Q: What does HISS give for an isolated sheet of titanium zirconium molybdenum telluride Ti2ZrMoTe8 (space group No. 10) (2 ML) (remark: not the ground state)?
A: The calculated E_gap is 0.00 eV.

Q: What does HISS give for La3Pd2Au3 (space group Cmcm)?
A: The calculated E_gap is 0.00 eV.

Q: What does DFT-HSE06 give for intermetallic IrPd2Zn5 (space group No. 139)?
A: The calculated E_gap is 0.00 eV.

Q: What does DFT-r2SCAN give for InGaAl2P2Sb2 (space group No. 8)?
A: The calculated E_gap is 0.34 eV.

Q: What does HSE12s give for the (010) In2B2PAs3 surface (space group No. 8) (9.3-Å-thick slab)?
A: The calculated E_gap is 0.82 eV.

Task: estimate the r2SCAN-L result for CsClF6 (space group No. 148).
Answer: calculated E_gap 3.41 eV

Q: What does DFT-r2SCAN give for the (010) intermetallic Mg2Ag3In surface (space group No. 65) (6.9-Å-thick slab)?
A: The calculated E_gap is 0.00 eV.

Q: What does DFT-HSE06 give for the (001) intermetallic Ti4NiAl7 surface (space group No. 71) (12.0-Å-thick slab)?
A: The calculated E_gap is 0.00 eV.

Task: estimate the DFT-HSE06 result for the (10-10) surface plane of calcium lanthanum zirconium oxide CaLa2ZrO6 (space group No. 148) (6.9-Å-thick slab).
Answer: calculated E_gap 4.33 eV

Task: estimate the MS-B86bl result for a (110) film of Pd3Te (about 14 Å thick, with Pt for the outermost Pd).
Answer: calculated E_gap 0.00 eV

Task: estimate the r2SCAN+rVV10 result for the (100) surface plane of vanadium hafnium tantalum carbide VHfTaC3 (space group No. 107) (7.8-Å-thick slab).
Answer: calculated E_gap 0.00 eV

Task: estimate the DFT-PBEsol result for intermetallic HfNi4 (space group No. 87).
Answer: calculated E_gap 0.00 eV

Q: What does DFT-r2SCAN give for the (100) intermetallic YNi2Al2 surface (space group No. 139) (8.1-Å-thick slab)?
A: The calculated E_gap is 0.00 eV.

Q: What does DFT (LDA) give for Ti3Fe2Cu (space group P4/mmm)?
A: The calculated E_gap is 0.00 eV.

Task: estimate the HSE06+D3(BJ) result for Po2As2Se (space group C2/m).
Answer: calculated E_gap 0.27 eV

Task: estimate the DFT-r2SCAN result for the (11-20) surface of Ag2Cu5 (space group R-3m) (4.0 Å film).
Answer: calculated E_gap 0.00 eV

Task: estimate the DFT-HSE06 result for a (110)-cut slab of intermetallic RuCo2Al (with a thickness of about 8 Å).
Answer: calculated E_gap 0.00 eV

Task: estimate the DFT-HSE06 result for intermetallic Hf3Ag2 (space group No. 139).
Answer: calculated E_gap 0.00 eV

Q: What does DFT-HSE06 give for the (001) surface of BaAg2HfSe4 (space group I222) (12.7 Å film)?
A: The calculated E_gap is 2.12 eV.

Task: estimate the DFT-PBEsol result for CaSnO3 (space group R-3).
Answer: calculated E_gap 3.04 eV
In the lab, it shows a band gap of 4.4 eV (powder, optical absorption).

Q: What does DFT-PBEsol give for the (10-10) intermetallic Y2Fe3Al surface (space group No. 194) (13.4-Å-thick slab)?
A: The calculated E_gap is 0.00 eV.

Task: estimate the SOGGA result for the (001) intermetallic Ca4PdIn surface (space group No. 15) (5.6-Å-thick slab).
Answer: calculated E_gap 0.00 eV

Q: What does DFT-PBEsol give for the (001) intermetallic HfCoAl2 surface (space group No. 63) (6.6-Å-thick slab)?
A: The calculated E_gap is 0.00 eV.

Q: What does DFT-HSE06 give for the (10-10) surface plane of yttrium bismuth sulfide Y3Bi2S (space group No. 164) (14.6-Å-thick slab)?
A: The calculated E_gap is 0.00 eV.

Q: What does DFT-HSE06 give for the (11-20) intermetallic Ru5RhPt2 surface (space group No. 156) (5.4-Å-thick slab)?
A: The calculated E_gap is 0.00 eV.

Task: estimate the DFT-HSE06 result for intermetallic CuAu3In8 (space group No. 89).
Answer: calculated E_gap 0.00 eV

Q: What does HISS give for the (11-20) surface of Ca2LaN2 (space group R-3m) (5.5 Å film)?
A: The calculated E_gap is 0.00 eV.

Task: estimate the DFT-HSE06 result for Sc2CuGe2 (space group C2/m).
Answer: calculated E_gap 0.00 eV

Q: What does DFT-HSE06 give for a (100) film of MgRuGa (about 10 Å thick (on the ordered crystal's own axes), with Al for the outermost Ga)?
A: The calculated E_gap is 0.00 eV.

Q: What does DFT-PBEsol give for the (10-10) surface plane of magnesium copper phosphide MgCuP (space group No. 189) (10.9-Å-thick slab)?
A: The calculated E_gap is 0.00 eV.

Task: estimate the AM05 result for the (110) intermetallic MgZrZn2 surface (space group No. 225) (11.5-Å-thick slab).
Answer: calculated E_gap 0.00 eV

Q: What does DFT-PBEsol give for the (010) ordered Zr0.5Ti0.5Si2 surface (space group No. 2) (15.1-Å-thick slab)?
A: The calculated E_gap is 0.00 eV.